DFT results

* Sb6S3Se2Te4 (space group Cm), at 1.5 GPa: PET-OMat-S+D3(BJ) (machine-learned potential) (remark: without LO-TO splitting) highest phonon wavenumber at q = 0 (without LO–TO splitting) 251 cm⁻¹
* tetragonal Cu3 V1 (space group I4/mmm, No. 139): WC density of states within about 0.4 eV of the Fermi energy 0.653 states/eV per atom
* hexagonal C1 Cd1 Nb2 (space group P63/mmc, No. 194): DFT (r2SCAN) density 8.159 g/cm3, ⟨dNN⟩ 2.399 Å, length of lattice vector a 3.158 Å, c 14.62 Å, average distance from the Nb site to its 3 nearest neighbors 2.176 Å
* tetragonal Ge1 Mo1 O8 Sc2 (space group I-4, No. 82): DFT (r2SCAN) (remark: doubtful) direction-averaged hole mass mh (harmonic mean) 2.825 m_0
* CaMo2O4 (space group Cmcm): v2-sregTM density of states within about 0.4 eV of the Fermi energy 0.296 states/eV per atom
* cubic Ag2 Sb1 Sn1 (space group Fm-3m, No. 225): MACE-MPA-0 (machine-learned potential) (remark: without LO-TO splitting) highest phonon wavenumber at q = 0 (without LO–TO splitting) 65 cm⁻¹
* orthorhombic Al1 Au1 Ca1 In1 (space group Cmc21, No. 36): PET-OMat-S (machine-learned potential) bulk modulus K 58 GPa
* tetragonal Ga1 Sn1 Ti2 (space group I-4m2, No. 119): DFT (PBEsol) bulk modulus K 120 GPa
* trigonal C1 N4 Nb1 Ta4 (space group P3m1, No. 156): rSCAN (remark: doubtful: it includes the strain energy of another functional's geometry) E_f -1.16 eV atom⁻¹
* tetragonal Ag1 Al2 Na1 S4 (space group I-4, No. 82), (001)-plane biaxial strain: -1%: DFT (PBEsol) calculated direct band gap 2.539 eV
* Ba2Mg3Ga (space group R-3m): SevenNet-0 (machine-learned potential) cell volume per atom 31.0 Å³ per atom
* orthorhombic Al1 As2 In3 Sb2 (space group Cmm2, No. 35), under uniaxial strain of -0.5% in the [010] direction: SevenNet-l3i5 (machine-learned potential) cell volume per atom 31.2 Å³ per atom
* cubic Ag5 Sr1 (space group F-43m, No. 216), external pressure of 0.5 GPa: DFT (r2SCAN) cell volume per atom 20.7 Å³ per atom [experimental value: Ag5 Sr1 (P6/mmm) at ambient pressure: volume 21.47 Å³/atom (diffraction)]
* cubic Hf1 Pd1 Pt1 Sc1 (space group F-43m, No. 216): DFT (PBEsol) calculated E_gap 0.00 eV
* tetragonal Cu1 Mo1 Ni1 Ti3 (space group I4/mmm, No. 139), (110)-plane biaxial strain: +2%: EAM (force field) (remark: doubtful: it relaxed to a cell whose proportions differ from the given one's by over 8%) total energy per atom referenced to zero strain 5.191 meV atom⁻¹, direction-averaged in-plane stress σip (positive for tension) 2.719 GPa
* rhombohedral Cd1 Mg1 O4 Zn2 (space group R3m, No. 160): DFT (r2SCAN) density 5.361 g/cm3, ⟨dNN⟩ 1.987 Å, length of lattice vector a 3.306 Å, c 32.54 Å, average distance from the O site to its 4 nearest neighbors 2.032 Å
* monoclinic As2 Ba1 (space group C2/c, No. 15): DFT (PBEsol) E_f -0.81 eV atom⁻¹
* rhombohedral Co1 Hf2 V3 (space group R-3m, No. 166): AM05 (remark: doubtful: it includes the strain energy of another functional's geometry) E_f -0.19 eV atom⁻¹
* orthorhombic ordered Sn0.125Si0.875 (space group Amm2, No. 38), cell parameters taken from GeSi7: hybrid DFT (HSE06) calculated E_gap 0.55 eV
* t-LaVO4: DFT (PBEsol) cell volume per atom 14.9 Å³ per atom [experimental value: LaVO4 (P21/c): volume 13.91 Å³/atom (diffraction)]
* orthorhombic Ba1 O3 Sn1 (space group Cmcm, No. 63): DFT (PBEsol) bulk modulus K 130 GPa [experimental value: Ba1 O3 Sn1 (cubic, Pm-3m): bulk modulus 146 GPa (ceramic)]
* YPtAs (space group P-6m2): PBEsol+SOC density of states within about 0.2 eV of the Fermi energy 0.398 states/eV per atom, mean Fermi velocity ⟨vF⟩ 5.373 10⁵ m/s
* orthorhombic Lu4 P4 Pd1 Pt3 (space group Fmm2, No. 42): DFT (r2SCAN) cell volume per atom 18.1 Å³ per atom
* monoclinic Br1 I2 Sc1 (space group Cm, No. 8): BEEF-vdW E_f -1.50 eV atom⁻¹